Simulation summary

[r²SCAN+rVV10] rhombohedral silver antimony telluride: volume = 27.9 Å³/atom; vs experiment: AgSbTe2 (P4/mmm): volume 27.91 Å³/atom (293 K, diffraction)